First-principles data

Measurements on NbSe2 (P-6m2) find a volume of 21.56 Å³/atom (diffraction).
Q: What does GFN1-xTB (tight binding) give for 1T-NbSe2 (space group P-3m1)?
A: The volume is 17.3 Å^3/atom.

Task: estimate the PET-MAD-S 1.6 (machine-learned potential) result for NbMoAs2 (space group Pc) (superlattice with a 2 + 2 repeat).
Answer: volume 16.9 Å^3/atom

Q: What does DFT-r2SCAN give for Sr4Hg3Ga (space group Pmm2)?
A: The volume is 32.7 Å^3/atom.

Q: What does DFT-r2SCAN give for PbMgSeTe (space group P6_3mc)?
A: The volume is 32.3 Å^3/atom.